First-principles data

| formula | symmetry | system | method | remark | theoretical E_gap [eV] | experiment |
|---|---|---|---|---|---|---|
| FeF4 | Cmmm | - | LC-ωPBE | not the ground state | 8.24 | - |
| K2NiF4-type C2S | - | +1.6% uniaxial strain parallel to [110] | B3PW91 | - | 6.44 | - |
| 1T-palladium ditelluride | - | -1% uniaxial strain parallel to [11-20] | r2SCAN | - | 0.00 | unstrained PdTe2 (C6, P-3m1): band gap = 0 eV (a metal, no gap) |
| V3W2 | I4/mmm | - | AM05 | - | 0.00 | - |
| Al4P3N | P-43m | - | HSE06 | - | 1.29 | - |
| zinc-blende MgSe | F-43m | +3.6% shear strain between [001] and [110] | HSE06 | - | 3.52 | unstrained MgSe (zinc blende, F-43m): band gap = 4.05 eV (300 K) |
| ordered ZnS0.4Se0.2Te0.4 | C2/m | - | HSE06 | - | 0.00 | - |
| Cs2ScGaTe4 | C2 | - | DD-RSH-CAM | - | 3.37 | - |
| Na2AcYTe2S2 | P2/m | - | DD-RSH-CAM | - | 2.77 | - |
| BaSrMgAs2 | Cmc2_1 | - | HSE06 | - | 1.55 | - |
| magnesium cyanamide | R-3m | -1.6% uniaxial strain parallel to [11-20] | HSE06 | - | 5.03 | - |
| ZrTa3C4 | I4/mmm | - | GAM | - | 0.00 | - |
| BaAu3Ag2 | P6/mmm | - | HSE06 | - | 0.00 | - |
| Rb2HfBr4I2 | C2/m | +2.4% uniaxial strain along [010], other dimensions held | HISS | - | 4.32 | - |
| D019 Fe3Sn | - | +0.5% uniaxial strain parallel to [1-100] | HSE12 | - | 0.00 | - |
| PbSnSeTe | Amm2 | - | r²SCAN+rVV10 | doubtful: the gap is so narrow that the bands may be crossed or inverted | 0.14 | - |
| strontium phosphide | P-3m1 | - | WC | - | 0.55 | - |
| Ga4AsBi3 | P-43m | - | HSE06 | - | 0.00 | - |
| LaLu3N2Se2F2 | Cm | -0.5% (010) biaxial strain | r2SCAN | - | 2.02 | - |
| Ta2PtAl3 | R-3m | - | mBEEF | - | 0.00 | - |
| Co2AgSn4 | R-3m | - | HSE06 | - | 0.00 | - |
| NbWRuC | P-6m2 | - | OFR2 | - | 0.00 | - |
| TaVMoRu | P4mm | (100) biaxial strain, ε∥ = +1.5%, ε⊥ = 0 | r²SCAN+SOC | - | 0.00 | - |
| ordered LiI0.5Br0.5 | I-42d | - | HSE06 | - | 5.45 | - |
| MgCdZn2 | I-4m2 | - | HSE06 | - | 0.00 | - |
| ordered NaKS0.5Se0.5 | P4mm | - | HSE06 | - | 2.40 | - |
| MgCd2S3 | P-3m1 | +1.5% (0001) biaxial strain | LDA (VWN) | - | 0.65 | - |
| CaMg3Si2 | Pn-3m | - | HSE06 | - | 0.65 | - |
| ordered TiPtGe0.5Si0.5 | R3m | -1% (0001) biaxial strain | SCAN | - | 1.10 | - |
| MgZnHg4Se4Te2 | Cm | - | sX-LDA | - | 0.52 | - |
| YPd2Sn | Fm-3m | - | BEEF-vdW | - | 0.00 | band gap = 0 eV (a metal, no gap) |
| WCu2In | P4/mmm | - | r2SCAN | - | 0.00 | - |